First-principles data

hybrid DFT (HSE06) run on Ag2VPO6 (space group #12), at 2 GPa finished: calculated VBM–CBM gap = 3.24 eV
hybrid DFT (HSE06) run on NbMoGe2 (space group #44) finished: calculated VBM–CBM gap = 0.00 eV
hybrid DFT (HSE06) run on CsRbCaBrI3 (space group #44) finished: calculated VBM–CBM gap = 4.84 eV
OFR2 run on TiNbSi2 (space group #71) finished: calculated VBM–CBM gap = 0.00 eV
vdW-DF3-opt2 run on ZrTa2Rh9 (space group P-3m1), -2% uniaxial strain along [11-20] finished: calculated VBM–CBM gap = 0.00 eV
DD-RSH-CAM run on InGa2N3 (space group #119), +3% [001] uniaxial strain (remark: doubtful: the k-mesh, or the interpolation on it, may be too coarse) finished: calculated VBM–CBM gap = 1.64 eV
HISS+SOC run on YTaN2O (space group #26) finished: calculated VBM–CBM gap = 3.00 eV; vs experiment: YTaN2O (alloy, Pnma): band gap = 2.1 eV (diffuse reflectance)
hybrid DFT (HSE06) run on Pb3Mg2Se2Te3 (space group #44) finished: calculated VBM–CBM gap = 1.31 eV